* LaCuAsCl [R3m]: PET-MAD-S 1.6 (machine-learned potential) volume 33 Å³/atom
* ZrHfSrBaO₆ [Pmmm, #47]: MACE-MPA-0 (machine-learned potential) volume 15 Å³/atom
* GeScInSe₄ [I-4m2, #119], +1% equibiaxial strain in (001): DFT (PBEsol) volume 24 Å³/atom
* AlCu₃ [Pmmm, #47]: DFT (PBEsol) volume 12 Å³/atom
* WV₂NbSi₈ [Pmmm, #47], under 4 GPa pressure: DFT (PBE) volume 13 Å³/atom
* GeSi₅C₆ [P3m1, #156], under 2 GPa pressure: PET-MAD-S 1.6 (machine-learned potential) volume 11 Å³/atom
* Sn₃Se₂Te [Immm, #71]: WC volume 29 Å³/atom
* Sn₂Zr₄CN [P-3m1, #164]: PET-OMat-S (machine-learned potential) volume 18 Å³/atom
* GaN [P6₃/mmc, #194]: PBE+D3(BJ) volume 10 Å³/atom [experiment: GaN (P63mc): volume = 11.52 Å³/atom (diffraction)]
* AlGa₂N₃ [P3m1, #156]: PET-MAD-S 1.6 (machine-learned potential) volume 11 Å³/atom
* rhombohedral ZrPbO₃ [R3m, #160]: PET-OMat-S (machine-learned potential) volume 15 Å³/atom [experiment: ZrPbO3 (Pbam): volume = 14.27 Å³/atom (100 K, diffraction)]
* ZnCdTe₂ [P3m1, #156]: Stillinger-Weber (force field) volume 31 Å³/atom
* SrCaPb2O6 [P4/mmm]: DFT (PBE) volume 16 Å³/atom
* TiZrBa₂O₆ [Fm-3m, #225]: DFT-LDA volume 13 Å³/atom
* NaMnVF6 [P42nm], +0.5% biaxial strain in the (001) plane: CHGNet 0.3.0 (machine-learned potential) volume 14 Å³/atom
* V₃In₃N₈ [Pm, #6]: MACE-MPA-0 (machine-learned potential) volume 15 Å³/atom
* delta-HfN: r2SCAN meta-GGA volume 11 Å³/atom [experiment: volume = 11.53 Å³/atom (diffraction)]
* VLaLiAs₂ [Pmmm, #47], opposite spins on successive (010) layers: DFT (PBEsol) volume 19 Å³/atom
* NiSi₂ [Fm-3m, #225]: RPBE volume 14 Å³/atom [experiment: volume = 13.17 Å³/atom (diffraction)]
* SnSi₂O₆ [C2, #5], under 16 GPa pressure: SevenNet-0 (machine-learned potential) volume 10 Å³/atom
* Cd₆S₅Se [P3m1, #156], -0.8% equibiaxial strain in (10-10): Stillinger-Weber (force field) volume 25 Å³/atom
* delafossite AgLuO₂ [R-3m, #166]: r2SCAN meta-GGA volume 16 Å³/atom
* AlGaN₂ [Pm, #6], +1.5% equibiaxial strain in (100): DFT (PBEsol) volume 9 Å³/atom
* ZrCuTeO₆ [P4₂nm, #102]: SevenNet-0+D3(BJ) (machine-learned potential) volume 12 Å³/atom